Computed values

## ZrHfSe<sub>2</sub>Te<sub>2</sub> (space group P2/m)
rev-vdW-DF2 results
volume: 27.7 Å³/atom

## MgPb (space group R-3m)
PBE results
calculated band gap: 0.00 eV

## Bi<sub>4</sub>SSe<sub>5</sub> (space group C2/m)
LDA results
shear modulus (Hill average): 27.93 GPa
Young's modulus (Hill average): 69.56 GPa

## Pb<sub>5</sub>S<sub>2</sub>Se<sub>3</sub> (space group C2/m), (110) surface plane, 4.1 Å slab
LDA results
electron affinity: 4.01 eV

## SnAl<sub>3</sub>Y<sub>2</sub>Si (space group Cm), In substituting for Sn (In<sub>Sn</sub>), substituted fraction x = 1/4
PBEsol results
substitution energy: 0.41 eV

## ZrZnO<sub>3</sub> (space group R3c)
LDA results
mean electron mass: 0.50 m_e

## AlGa<sub>3</sub>As<sub>4</sub> (space group P3m1), Sn substituting for Al (Sn<sub>Al</sub>), substituted fraction x = 1/4
PBE results
lattice constant a: 4.107 Å
lattice constant c: 13.38 Å
mean distance from the doped site to its 4 nearest neighbours: 2.666 Å
change in volume per atom: 2.295 %

## HfCrCuSe<sub>4</sub> (space group P2/m), neutral Se self-interstitial (Se<sub>i</sub>), relative to the pure elements, supercell of 28 atoms
PBE results
remark: doubtful: it includes the strain energy of another functional's geometry
defect formation energy: 3.96 eV

## Sn<sub>2</sub>SeTe (space group R-3m), neutral Se-site vacancy (V<sub>Se</sub>), 28 atoms per supercell
HSE06 results
remark: doubtful: the step to a band edge, which was taken from another method's bands, may not hold here
calculated gap between filled and empty levels: 0.000 eV

## Al<sub>4</sub>P<sub>3</sub>As (space group Cm)
HSE06@PBE results
calculated widest gap near the Fermi level: 2.187 eV
calculated gap between filled and empty levels: 2.187 eV

## BiSbSe<sub>3</sub> (space group R3m)
PET-OMat-S+D3(BJ) (machine-learned potential) results
volume: 27.4 Å³/atom

## Al<sub>2</sub>In (space group P-3m1)
PBE+D3(BJ) results
remark: doubtful: it includes the strain energy of another functional's geometry
energy of formation: 0.17 eV/atom

## ilmenite-type SnCaO<sub>3</sub>
r2SCAN+D3(BJ) results
calculated band gap: 3.50 eV
observed: band gap 4.4 eV (powder, optical absorption)

## Bi<sub>4</sub>S<sub>3</sub>Te<sub>3</sub> (space group C2/m)
LDA results
energy of formation: -0.25 eV/atom

## 2H epsilon-GaSe
LDA results
remark: doubtful: it includes the strain energy of another functional's geometry
energy of formation: -0.56 eV/atom
observed: formation enthalpy -159 kJ/mol (298 K)

## Ir<sub>2</sub>LaAs<sub>2</sub> (space group Cmme), Ge substituting for As (Ge<sub>As</sub>) (5-fold site), substituted fraction x = 1/12
PBE results
density of states within about 0.4 eV of the Fermi level: 0.532 states/eV per atom